Computed values

compound  symmetry  theory  result  measured
LaLu$_3$TeSe$_5$  P1  optB86b-vdW  density 6.83 g/cm³; energy above competing phases 66 meV/atom  -
NaMn$_2$O$_4$  P2$_1$  r²SCAN+U  density 4.69 g/cm³  -
GaCrV$_2$O$_6$  R3  r²SCAN+U  density 5.33 g/cm³; energy above competing phases 25 meV/atom  -
ThFeAsN  P4/nmm  DFT-r2SCAN  density 8.63 g/cm³; energy above competing phases -95 meV/atom; cohesive energy 5.82 eV/atom  -
Ni$_4$BeB  P4/mcc  DFT-r2SCAN  calculated band gap 0.00 eV  -
Cr$_2$VWO$_8$  Imm2  r²SCAN+U  largest atomic moment 2.40 μB; magnetisation 0.66 T; lead of parallel spins over the best other order 6.8 meV per magnetic atom  -
BaNb$_7$O$_9$  P4/mmm  DFT-PBE  volume 13.1 Å³ per atom  volume = 12.86 Å³/atom (diffraction)
Cs$_2$MoO$_4$  P6$_3$mc  DFT-PBE  density 3.76 g/cm³; energy above competing phases 27 meV/atom; cohesive energy 5.01 eV/atom  Cs2MoO4 (orthorhombic, Pnma): density = 4.38 g/cm³ (298 K)
Tm2YbCO2  P-3m1  DFT-r2SCAN  formation energy -2.45 eV per atom  -
K$_2$PdBr$_6$  Fm-3m  DD-r²SCANH with spin-orbit coupling  excess of the least direct gap over the band gap by DD-r2SCANH 0.11 eV  -
Zr$_3$Si$_2$  P4/mbm  DFT-r2SCAN  bulk modulus 138 GPa  -
LiBa$_2$AlO$_4$  Cmc2$_1$  DFT-PBE  density 5.02 g/cm³; cohesive energy 5.30 eV/atom  -
Ca$_4$SbPO  I4mm  diffusion Monte Carlo on cohesion (with LDA's fixed nodes, against r²SCAN)  correction by diffusion Monte Carlo to the cohesive energy -0.19 eV per atom  -
LiCu2Si  Fm-3m  DFT-r2SCAN  density 5.81 g/cm³; cohesive energy 3.72 eV/atom; states at Fermi level 0.22 per eV per atom  -
Ba$_3$Ho$_4$O$_9$  R32  DFT-HSE06  formation energy -3.30 eV per atom  -
LaRu$_3$Si$_2$  Imma  DFT-r2SCAN  magnetic moment 0.01 μB per atom  -